First-principles data

| Compound | Space group | System | Method | Atomic volume [A^3/atom] | experimental value |
|---|---|---|---|---|---|
| chalcopyrite AgInSe2 | I-42d | +1% biaxial strain in the (110) plane | hybrid DFT (HSE06) | 29 | unstrained AgInSe2 (I-42d): volume 27.27 Å³/atom (diffraction) |
| PdGaF6 | C2/m | - | r2SCAN+rVV10 | 12 | - |
| orthorhombic ZrAg₃Se₄ | Amm2, No. 38 | - | PET-OMat-S (machine-learned potential) | 28 | - |
| orthorhombic Mg₂BeSSe₂ | Imm2, No. 44 | - | PET-OMAD-S (machine-learned potential) | 22 | - |